First-principles data

## Fe4GaAl3 [Cmmm, orthorhombic]
r2SCAN results
shear modulus: 75 GPa
Young's modulus: 188 GPa

## pyrochlore La2Hf2O7 [Fd-3m]
PBEsol, at the ground state's structure results
estimated depth of Ce³⁺'s 5d level below the conduction band: 0.58 eV

## Ba4TcO6 [I4/mmm, tetragonal]
r2SCAN results
magnetic moment: 0.00 μB per atom

## RhPdZnIn(110) [F-43m, cubic]
r2SCAN results
remark: on (110), next to Pd and Rh
energy of H2's fragments side by side in r2SCAN: -0.78 eV

## SnGe17As2 [R3m, rhombohedral]
r2SCAN+rVV10 results
density: 5.41 g/cm³
energy above competing phases: 18 meV/atom
cohesive energy: 3.93 eV/atom
states at Fermi level: 0.03 per eV per atom

## scandium vanadate [C2/m, monoclinic]
r2SCAN+rVV10 results
formation energy: -3.10 eV per atom

## orthorhombic NaTaO3 [Pnma]
DD-r2SCANH with spin-orbit coupling results
excess of the least direct gap over the band gap by DD-r2SCANH: 0.00 eV

## Lu2Si4CN6 [P21/c, monoclinic]
r2SCAN results
magnetic moment: 0.00 μB per atom

## KPb2V3O12 [R-3c]
r2SCAN+U results
density: 4.24 g/cm³
energy above competing phases: 39 meV/atom

## La12Sc8Al11BO48 [I-4]
HSE06 results
calculated band gap: 4.99 eV

## KHfO(AsO4) [Pna21, orthorhombic]
r2SCAN results
density: 4.74 g/cm³
energy above competing phases: -10 meV/atom
cohesive energy: 5.55 eV/atom

## Zr2O3Te [Pca21, orthorhombic]
r2SCAN+rVV10 results
volume: 15.7 Å³ per atom

## YAlO3 [Pnma]
r2SCAN results
density: 5.35 g/cm³
energy above competing phases: -2 meV/atom
cohesive energy: 6.88 eV/atom
measured: density 5.35 g/cm³ (perovskite, from unit-cell volume)

## (H3O)6Sn2SbCl18·24H2O [P-1, triclinic], spin-paired calculation
r2SCAN+rVV10 results
volume: 11.0 Å³ per atom

## ScZrC [R3, rhombohedral]
a learned potential, on a structure that the potential relaxed and DFT didn't results
volume by a learned potential, on a structure that it relaxed and DFT didn't: 16.88 Å³ per atom
formation energy by a learned potential, on a structure that it relaxed and DFT didn't: -0.521 eV per atom
energy above rivals by a learned potential, on a structure that it relaxed and DFT didn't: 184 meV per atom

## Sc2HfSiO4(AsO4)2 [Imma, orthorhombic]
r2SCAN results
bulk modulus: 180 GPa

## Cs2CuAlCl5F [P-1]
HSE06 results
formation energy: -1.96 eV per atom

## MoZn4In7Sn4Sb15I [P1]
r2SCAN+rVV10 results
shear modulus: 20 GPa
Young's modulus: 53 GPa

## Na3Dy4AgCu24O32 [Im-3, cubic]
r2SCAN+U results
remark: 4f moments left out
largest atomic moment: 0.60 μB
magnetisation: 0.00 T
lead of parallel spins over the best other order: -69.6 meV per magnetic atom

## Ca17AuMo5ReO36(10-2) [P1, triclinic]
r2SCAN results
surface energy: 0.90 J/m²

## TiSn2O4 [P42/mbc, tetragonal]
HSE06 results
calculated least direct gap: 2.00 eV
measured: optical gap 1.5 eV (roughly, the onset of the photovoltage, at an unstated temperature, by surface photovoltage spectroscopy, on a powder)

## MgZn4O5 [I-4]
r2SCAN results
magnetic moment: 0.00 μB per atom

## CsRbTlAlS4 [C2, monoclinic], Be-on-Al substitution
the study of a defect (r2SCAN, against HSE06's band edges) results
dopant's formation energy in mid-gap: 0.67 eV

## calcite-type aluminum orthoborate [R-3c, rhombohedral]
HSE06 results
electronic permittivity: 3.01
lowest optical vibration at Γ: 319 cm⁻¹
highest vibration at Γ, with the longitudinal shift: 1472 cm⁻¹